DFT results

crystal; symmetry; system; experiment; functional; result
hcp Zn; P63/mmc; -; volume 15.21 Å³/atom (diffraction); PBE+D3(BJ); cell volume per atom 14.6 Å^3/atom
Zr4Fe6AlSb; P-3m1; spins ferromagnetic; -; LDA; cell volume per atom 14.5 Å^3/atom
HfPtS2Se2; P2/m; -; -; PBE+D3(BJ); lowest optical phonon frequency at Γ (imaginary shown as negative) -90.30 cm⁻¹
Li2CuClBr2; P3m1; -; -; GGA-PBE; "ρ_calc 3.775 g/cm3; average nearest-neighbour interatomic distance 2.547 angstrom; cell parameter a 3.867 angstrom; length of lattice vector c 9.263 angstrom; Li-site bond length averaged over the 6 nearest neighbours 2.747 angstrom"